Computed values

Calculations on the neutral point defect S_i in orthorhombic CdHg4SSe4 [Imm2, #44] (30-atom cell, μi = μi(pure element)) with GGA-PBEsol yield a defect formation energy of 1.2 eV.

With HSE06 hybrid DFT, we obtain for tetragonal Zr2Sn [P4/nmm, #129] (remark: doubtful: it includes the strain energy of another functional's geometry) an energy of formation of -0.5 eV per atom.

With HSE06 hybrid DFT, we obtain for the point defect Y_Zr in monoclinic Pb2ZrTiO6 [Cm, #8] (sublattice concentration 1/4) a calculated widest gap near the Fermi level of 3.780 eV and a calculated gap between filled and empty levels of 0.000 eV.

Calculations on monoclinic Co2Ag2CuRu [C2/m, #12] with HSE06 hybrid DFT yield a density of states within about 0.4 eV of the Fermi level of 0.338 states/eV per atom, a spin polarisation near the Fermi level of -29.00 % and a largest spin moment on one atom of 2.275 μB.

Calculations on the (11-20) surface of trigonal KCdSbCl6 [P312, #149] (13.7 Å slab) with GGA-PBEsol yield an ionization potential of 6.7 eV.

Calculations on a film with its surfaces parallel to the (100) planes of Ca3Mg2Al7 (around 14 Å in thickness, indices relative to the ordered structure's axes) with GGA-PBEsol (remark: doubtful: a label or description may not fit the structure that was computed) yield a work function of 3.4 eV.

Calculations on the point defect Bi_Po in cubic La4PoTe3 [Pm-3m, #221] (sublattice concentration 1/4) with optB88-vdW (remark: doubtful: it includes the strain energy of another functional's geometry) yield a substitution energy of 0.3 eV.

Calculations on the (010) surface of monoclinic CuVO3 [Cm, #8] (11.0 Å slab) with r2SCAN meta-GGA (remark: doubtful: it includes the strain energy of another functional's geometry) yield a surface energy of 0.9 J/m².

Calculations on the (010) surface of Hg2Zn3Se4Te [R3m] (4.2 Å film) with GGA-PBEsol yield an ionization potential of 5.5 eV.

Calculations on NiCu2Al [I-4m2] with DFT-LDA (remark: without LO-TO splitting) yield a top optical phonon of 340 cm⁻¹.

With GGA-PBEsol, we obtain for the point defect Sb_S in corundum-type In2S3 (sublattice concentration 1/24) a net spin moment of the cell of 1.075 μB and a largest spin moment on one atom of 0.282 μB.

Experimentally, bulk YNbO4 (monoclinic fergusonite, C2/c) has a band gap of 4.55 eV (powder, UV-vis diffuse reflectance). Calculations on the (101) surface of tetragonal YNbO4 (14.0 Å slab) with GGA-PBEsol (remark: doubtful: the cells may differ in a second way, such as a distortion that only some of them made, so their differences needn't come from the stated change) yield a calculated smallest direct gap of 3.699 eV.